First-principles data

DD-r2SCANH run on BaAg2Se2 (space group P-3m1) finished: computed lowest direct bandgap = 1.896 eV
LDA+SOC run on Cs2MgPbS4 (space group I-42m) finished: computed lowest direct bandgap = 1.399 eV
PBEsol run on ordered Sn0.75Ge0.25Se (space group Cm), at 1 GPa finished: computed lowest direct bandgap = 0.764 eV
GW (G0W0@r2SCAN) run on Ag2YBiTe4 (space group P2/m), on the lattice of Na2YBiTe4 finished: computed lowest direct bandgap = 1.121 eV
HSE06 run on KAlSeTe (space group I212121), +3.6% uniaxial strain along [010] finished: computed lowest direct bandgap = 3.242 eV, strain energy per atom = 4.862 meV atom⁻¹, uniaxial normal stress (compression negative) = 1.321 GPa
LDA run on half-Heusler LiZnN, +1% uniaxial strain along [111], other dimensions held finished: computed lowest direct bandgap = 0.708 eV; vs experimental value: unstrained LiZnN (F-43m): band gap 1.98 eV (photoacoustic spectroscopy)
N12-SX run on MgZn2SSe2 (space group I-4m2), +3% biaxial strain in the (100) plane finished: computed lowest direct bandgap = 2.806 eV
DD-PBE0 run on ordered Zn0.5Cd0.5Se (space group Cm), at 1 GPa finished: computed lowest direct bandgap = 1.838 eV; vs experimental value: Zn0.5Cd0.5Se (alloy, F-43m) at ambient pressure: band gap 2.1 eV (experimental value quoted from Adachi's 2009 compilation)
LDA run on Cu2CaGeTe4 (space group I-42m), -2.4% biaxial strain in the (100) plane, other dimensions held finished: computed lowest direct bandgap = 0.829 eV
HSE06 run on CdI2-type GeI2 finished: computed lowest direct bandgap = 2.620 eV; vs experimental value: band gap 2.59 eV (optical measurement)
DD-r2SCANH run on ordered CsCaAs0.5Sb0.5 (space group P4mm) finished: computed lowest direct bandgap = 2.740 eV
SCAN0 run on MgZn3S2Te2 (space group R3m) finished: computed lowest direct bandgap = 2.320 eV